With optB88-vdW, we obtain for fergusonite LaNbO4 (space group C2/c) (+1.5% biaxial strain in the (001) plane) a volume of 14 Å³ per atom. Measurements on unstrained LaNbO4 (C2/c) find a volume of 13.95 Å³/atom (diffraction).